LuOs2 (P63/mmc): calculated and measured properties

Lattice constant a. Calculations give 5.213 Å with GGA-PBEsol and 5.231 Å with r²SCAN. In the lab it is 5.257 Å (hexagonal Laves C14, MgZn2-type, 300 K, powder XRD), 5.262 Å (MgZn2 type (C14)) and 5.254 Å (C14).

Debye temperature. Calculations give 237 K with r²SCAN. In the lab it is 270 K (hexagonal Laves C14, MgZn2-type, calorimetric, low-temperature heat capacity).

Lattice constant c. Calculations give 8.683 Å with GGA-PBEsol and 8.768 Å with r²SCAN. In the lab it is 8.661 Å (C14), 8.661 Å (hexagonal Laves C14, MgZn2-type, 300 K, powder XRD) and 8.666 Å (MgZn2 type (C14)).

Band gap. Calculations give 0.00 eV with GGA-PBEsol, 0.00 eV with r²SCAN, 0.00 eV with WC, 0.00 eV with GGA-PBE, 0.00 eV with MS2 and 0.00 eV with LDA. Experiment gives 0 eV (a metal, no gap).